DFT results

monoclinic Se$_6$Sn$_2$Te (C2/m)
functional: rVV10
calculated energy gap: 0.00 eV

Cu10InSn (C2/m), -1.6% biaxial strain in the (010) plane
functional: r²SCAN
calculated energy gap: 0.00 eV

rhombohedral In$_4$SSe$_3$Te$_2$ (R3m), in the unit cell of Sb$_4$SSe$_3$Te$_2$
functional: r2SCAN+D4
calculated energy gap: 0.00 eV

AuInSb2 (P4/mmm)
functional: r²SCAN
calculated energy gap: 0.00 eV

Ba3Ti2S6 (I4/mmm)
functional: PBEsol+DMFT
calculated energy gap: 0.00 eV

rhombohedral ordered In$_{0.25}$Ga$_{0.75}$N (R3m), sheared by +1.5% between the [1$\bar{1}$00] and [11$\bar{2}$0] axes
functional: r²SCAN
calculated energy gap: 0.90 eV
lab value: In0.25Ga0.75N (alloy, P63mc): band gap 2.55 eV (film, 105 nm, 295 K, optical transmission)

monoclinic Ti$_4$W (C2/m)
functional: HSE
calculated energy gap: 0.00 eV

tetragonal Be$_2$Cd$_3$SeTe$_4$ (I$\bar{4}$m2)
functional: HSE
calculated energy gap: 1.83 eV

Hg5ZnS2Te4 (P3m1), on the lattice of Cd5ZnS2Te4
functional: M11
calculated energy gap: 3.57 eV

rhombohedral Bi$_2$MgTe$_4$ (R$\bar{3}$m), sheared by +1.2% between the [0001] and [1$\bar{1}$00] axes
functional: DD-r2SCANH
calculated energy gap: 1.24 eV

β-gallium(II) sulfide, -2.25% [0001] uniaxial strain, lateral dimensions fixed
functional: r2SCAN+rVV10
calculated energy gap: 1.73 eV
lab value: unstrained GaS (P63/mmc): band gap 2.5 eV

orthorhombic LaPtRhY (Amm2)
functional: HSE
calculated energy gap: 0.00 eV